How well do first-principles methods describe Co(CH4N2S)2(SCN)2 (P-1)?

### Volume
| source | value | notes |
|---|---|---|
| r2SCAN+rVV10 | 11.75 Å³/atom | calculated |
| expt. | 12.28 Å³/atom | 293 K, diffraction |